DFT results

α-Fe2O3 (space group R-3c) was studied in AM05, where its C33 equals 272 GPa, its C44 equals 69.8 GPa and its C66 equals 77.5 GPa. Experimentally, it has a C33 of 299.2 GPa (single crystal, 298 K, ultrasonic), a C44 of 85.69 GPa (hematite, single crystal, 298 K) and a C66 of 93.5 GPa (hematite, single crystal). Within vdW-DF3-opt2, Pb3Bi(PO4)3 (space group Cc) is found to have a V/N of 14.8 A^3/atom.